Computed values

Q: What does r²SCAN+U give for rhombohedral Na₃CaFe₂(PO₄)₃ (#167) (remark: without LO-TO splitting)?
A: The top zone-centre optical mode is 1137 cm⁻¹.

Task: estimate the r²SCAN+rVV10 result for cubic trifluorosulfonium tetrafluoroborate ((SF₃)(BF₄)) (#198).
Answer: average volume per atom 13.3 A^3/atom
Experiment gives (SF3)(BF4) (Pnma) a volume of 13.77 Å³/atom (diffraction).